First-principles data

Mo2Hf in No. 227; HSE06+D3; volume: 17.1 Å3/atom [expt.: volume = 18.13 Å³/atom (diffraction)]